formula & symmetry & system & theory & remark & result & measured \\
\hline
Ga4Se3S & P63mc & +2.4% biaxial strain in the (0001) plane, other dimensions held & DD-r2SCANH & - & calculated minimum direct band gap 1.852 eV & - \\
rhombohedral GeTe & - & - & TPSSh & - & calculated minimum direct band gap 1.131 eV & - \\
B$_{3}$P$_{2}$Sb & P3m1, no. 156 & biaxial ε$_{∥}$ = -1%, (0001) plane & HSE & - & calculated minimum direct band gap 2.513 eV; E(ε) − E(0) 3.365 meV per atom; mean in-plane stress (negative in compression) -3.929 GPa & - \\
ScAgO$_{2}$ & P6$_{3}$/mmc, no. 194 & - & evGW0@r2SCAN & - & calculated minimum direct band gap 4.436 eV & - \\
BiSb3STe5 & Pm & +2.4% uniaxial strain along [001] & rVV10 & doubtful: the gap is so narrow that the bands may be crossed or inverted & calculated minimum direct band gap 0.142 eV & - \\
pseudocubic Si$_{3}$P$_{4}$ & P$\bar{4}$3m, no. 215 & biaxial ε$_{∥}$ = +1.5%, (110) plane & TPSS & - & calculated minimum direct band gap 0.597 eV & - \\
CsK2Rb2F5 & C2/m & - & r2SCAN+SOC & - & calculated minimum direct band gap 6.505 eV & - \\
Rb$_{3}$ClBr$_{2}$ & P$\bar{3}$m1, no. 164 & with the lattice vectors of Cs$_{3}$ClBr$_{2}$ & PBEsol+SOC & - & calculated minimum direct band gap 3.842 eV & - \\
ZnGa$_{4}$P$_{4}$S & R3m, no. 160 & under biaxial strain of +1.5% in the (11$\bar{2}$0) plane, other dimensions fixed & GGA-PBEsol & - & calculated minimum direct band gap 1.333 eV & - \\
CuAu-ordered CuAlSe$_{2}$ & - & [110] axis strained by +1.6%, remaining dimensions unchanged & GW (G₀W₀@HSE06) & - & calculated minimum direct band gap 2.280 eV & unstrained CuAlSe2 (I-42d): band gap 2.6 eV \\
BaZnOSe & Cmcm & on the lattice of BaZnOS & HSE & - & calculated minimum direct band gap 3.311 eV & - \\
TiRuTe & F-43m & on the lattice of ZrRuTe & HSE & - & calculated minimum direct band gap 1.268 eV & - \\
K2HfCl2Br4 & C2/m & - & r²SCAN & - & calculated minimum direct band gap 3.685 eV & - \\
SrHfN$_{2}$ & P4/nmm, no. 129 & with the lattice vectors of SrTiN$_{2}$ & GGA-PBEsol & - & calculated minimum direct band gap 1.211 eV & - \\
SnBr2 & C2/m & - & HSE & - & calculated minimum direct band gap 2.743 eV & SnBr2 (Pnma): band gap 3.4 eV (powder, 300 K, diffuse reflectance) \\
GaAsSiTe & P3m1, no. 156 & with the lattice vectors of GaAsSiSe & GW (G₀W₀@HSE06) & - & calculated minimum direct band gap 1.901 eV & - \\
BiSb$_{3}$Nb$_{4}$O$_{16}$ & P1, no. 1 & - & HSE & doubtful: the cell isn't fully relaxed & calculated minimum direct band gap 3.595 eV & - \\
ordered Cd$_{0.25}$Hg$_{0.75}$Te & I$\bar{4}$2m, no. 121 & - & HSE & - & calculated minimum direct band gap 0.297 eV & - \\
In$_{2}$Ga$_{3}$AlP$_{6}$ & P3m1, no. 156 & - & GGA-PBEsol & - & calculated minimum direct band gap 0.772 eV & - \\
CrGe$_{2}$ & P6$_{2}$22, no. 180 & - & HSE & - & calculated minimum direct band gap 1.296 eV; harmonic mean of the directional hole effective masses 1.684 m₀ & - \\
YTlSe$_{2}$ & R$\bar{3}$m, no. 166 & - & HSE & - & calculated minimum direct band gap 2.600 eV & - \\
K$_{2}$CdGeCl$_{6}$ & R3, no. 146 & - & DD-r2SCANH & - & calculated minimum direct band gap 4.948 eV & - \\
RbLiPtF$_{6}$ & P312, no. 149 & - & HLE17 & - & calculated minimum direct band gap 3.109 eV & - \\
RbSnP & R3m, no. 160 & with the lattice vectors of KSnP & GGA-PBEsol & - & calculated minimum direct band gap 0.823 eV & - \\
Rb$_{2}$SrCd$_{2}$S$_{4}$ & C2/m, no. 12 & biaxial ε$_{∥}$ = -1%, (001) plane & HSE & - & calculated minimum direct band gap 2.833 eV & - \\
baddeleyite-type TiO2 & P21/c & - & r²SCAN & - & calculated minimum direct band gap 2.773 eV & TiO2 (anatase, I41/amd): smallest direct gap 3.5 eV \\
RbKHgO$_{2}$ & I4mm, no. 107 & - & HSE & - & calculated minimum direct band gap 3.522 eV & - \\
CsIrS2 & P-3m1 & - & RS-DDH & - & calculated minimum direct band gap 2.407 eV & - \\
pyrite-type ZnO$_{2}$ & - & biaxial ε$_{∥}$ = -0.5%, (110) plane & PBEsol+D3 & - & calculated minimum direct band gap 2.438 eV & - \\
CsO & Cmce, no. 64 & ε_[010] = +0.75%, uniaxial & HSE & - & calculated minimum direct band gap 3.271 eV & - \\
InAlSb2 & P-4m2 & -1.6% biaxial strain in the (001) plane & DD-RSH-CAM & - & calculated minimum direct band gap 1.144 eV & - \\
ScSeF & C2/m & +2.25% biaxial strain in the (001) plane & PBEsol0 & - & calculated minimum direct band gap 3.417 eV & - \\